Calculated properties

Crystal, Symmetry, Case, Method, Remark, Result, lab value
Ti2VO4, "C2/c, #15", start: HSE06, spin-polarised G0W0@HSE06, -, onset of empty d states above E_C in HSE06-based G0W0 0.00 eV, -
BeCdSi2P4, "I-4, #82", -, DFT (r2SCAN), -, formation energy from the elements -0.3 eV atom⁻¹, -
Fe3AlC, "R-3m, #166", -, DFT (r2SCAN), -, net magnetization 0.0 Bohr magnetons per atom, -
C6O3N6, "P2_1, #4", (101) facet, r2SCAN+D4, -, surface formation energy 0.2 J/m2, -
YTh2B6C3, "P6/mmm, #191", (20-21) facet, DFT (r2SCAN), -, surface formation energy 1.9 J/m2, -
Sc3AsTe3, "I4_132, #214", (310) facet, r2SCAN+rVV10, -, surface formation energy 0.7 J/m2, -
MnCoAl5, "Cmcm, #63", -, DFT (PBEsol), -, shear modulus μ 83 GPa; tensile modulus 205 GPa, -
chalcopyrite CuGaS2, -, -, an optimally tuned hybrid (PBE-based), -, tuned short-range Fock exchange fraction α 25.7 %; Wannier function spread (tuning orbital) 3.21 Å², -
NaPt3O6, "Cmmm, #65", -, DFT (r2SCAN), the magnetic order is undecided, "maximum on-site magnetic moment 0.19 Bohr magnetons; saturation magnetisation μ_0M_s 0.06 T; spin polarization ratio at the Fermi energy (absolute value) 51 %; lowest energy among non-FM spin configurations, referenced to FM 0.0 meV per magnetic atom", -
Zr2V2C3, "C2/m, #12", -, DFT (r2SCAN), -, compression modulus 207 GPa, -
CuBeGaSe3, "Cm, #8", compare: mixture, RPBE, -, V_RPBE 21.43 A^3/atom; formation energy computed using the RPBE functional -0.511 eV atom⁻¹, -
LiAlGeS4, I-4, -, diffusion Monte Carlo on cohesion (with LDA's fixed nodes), -, diffusion Monte Carlo cohesive energy 4.00 eV atom⁻¹, -
LaMg2Ni9, "R-3m, #166", (0001) facet, DFT (r2SCAN), -, surface formation energy 1.9 J/m2, -
Ba2CaO3, "Fddd, #70", -, diffusion Monte Carlo on cohesion (with LDA's fixed nodes), -, diffusion Monte Carlo cohesive energy 5.21 eV atom⁻¹, -
Mg2B2O5, "P2_1/c, #14", -, DFT (r2SCAN), -, crystallographic density D_x 2.91 g/cm³; energy relative to competing phases -15 meV atom⁻¹; energy of cohesion 6.18 eV atom⁻¹, "density 2.91 g/cm³ (suanite, measured specific gravity)"
GdBO3, "C2/c, #15", (010) facet, DFT (r2SCAN), -, surface formation energy 0.9 J/m2, -
CS2O3F2, "P3_121, #152", (01-12) facet, r2SCAN+D4, -, surface formation energy 0.1 J/m2, -
Mn3(AsO4)2, "P2_1/c, #14", -, r2SCAN+U, -, compression modulus 76 GPa, -
CaNi4P3, "P4/mmm, #123", -, DFT (r2SCAN), -, mean atomic volume 13 A^3/atom, -
Dy2CuGe4O12, "P-1, #2", -, DFT (r2SCAN), -, mean atomic volume 13 A^3/atom, volume 13.24 Å³/atom (diffraction)
Ti4H5, "P-42m, #111", -, the RPA on formation and cohesion (on r2SCAN's orbitals), -, cohesive energy E_coh from ACFDT-RPA 3.71 eV atom⁻¹, -
Mg2BN2Br, "C2/c, #15", -, hybrid DFT (HSE06), -, theoretical band gap 4.6 eV, -
MnPt7Ge2, "I4/mmm, #139", -, DFT (r2SCAN), -, "maximum on-site magnetic moment 4.17 Bohr magnetons; saturation magnetisation μ_0M_s 0.00 T; spin polarization ratio at the Fermi energy (absolute value) 0.00 %; lowest energy among non-FM spin configurations, referenced to FM -9 meV per magnetic atom", -
Y2(SeO3)2(SeO4), "C2/c, #15", -, G0W0@r2SCAN, -, "min. E_g^dir (G0W0, r2SCAN start) 7.18 eV; minimum direct gap minus fundamental gap from G0W0 on top of r2SCAN 0.06 eV", -
SbO2(OH), "P2_1/c, #14", -, DFT (r2SCAN), -, shear modulus μ 34 GPa; tensile modulus 90 GPa, -
ThCu4Hg, F-43m, -, DFT (r2SCAN), -, theoretical direct band gap 0.72 eV, -
Na5Hf2F13, C2/m, -, hybrid DFT (HSE06), -, theoretical direct band gap 9.04 eV, -
Cu3SbTe4, "I-42m, #121", -, r2SCAN+rVV10, -, shear modulus μ 21 GPa; tensile modulus 56 GPa, -
ordered Hf0.5Zr0.5Se0.5S2.5, "Pm, #6", -, DFT (r2SCAN), -, mean atomic volume 22 A^3/atom, -
PbTe2, "I4/mcm, #140", -, r2SCAN+rVV10, -, shear modulus μ 18 GPa; tensile modulus 46 GPa, -
Sc4GeTe2, "I-42d, #122", -, DFT (r2SCAN), -, formation energy from the elements -1.0 eV atom⁻¹, -
CaB2C6, "Amm2, #38", -, DFT (r2SCAN), -, formation energy from the elements -0.2 eV atom⁻¹, -